Simulation summary

- 3R beta-CuCNS, -3% (10$\bar{1}$0) biaxial strain: DFT-r2SCAN calculated band gap E$_g$ 2.4 eV; vs measured: unstrained CuCNS (beta, hexagonal (rhombohedral), R3m): band gap 3.6 eV (powder, UV-visible absorption)
- trigonal CaRhO$_6$Br [P312, No. 149], -2.4% (0001) biaxial strain: DFT-HSE06 calculated band gap E$_g$ 2.7 eV
- Ir3Rh5 [P4/mmm]: DFT-HSE06 calculated band gap E$_g$ 0.0 eV
- ferrocene (C$_{10}$H$_{10}$Fe) [P2$_1$/c, No. 14], under 2 GPa pressure: HSE06+D3(BJ) calculated band gap E$_g$ 4.9 eV
- monoclinic CoAl$_2$Sn$_2$ [C2/m, No. 12]: DFT-r2SCAN calculated band gap E$_g$ 0.0 eV
- orthorhombic SrCdH$_4$F$_8$ [F222, No. 22]: DFT-HSE06 calculated band gap E$_g$ 7.9 eV
- InGaPSb [P2221], +3% biaxial strain in the (001) plane, other dimensions held: DFT-PBEsol calculated band gap E$_g$ 0.0 eV
- Be4CdTe5 [P3m1]: DFT-HSE06 calculated band gap E$_g$ 1.7 eV
- rhombohedral Be$_2$Zn$_5$S$_7$ [R3m, No. 160]: DFT-HSE06 calculated band gap E$_g$ 3.7 eV
- monoclinic Cd$_4$GeSiO$_8$ [P2/m, No. 10], +1.6% (010) biaxial strain: DFT-HSE06 calculated band gap E$_g$ 2.2 eV
- tetragonal Sc$_5$Pt$_4$Li [P4/mmm, No. 123]: LDA (VWN) calculated band gap E$_g$ 0.0 eV
- monoclinic NbOBr$_2$ [C2, No. 5]: HSE06+D3 calculated band gap E$_g$ 1.9 eV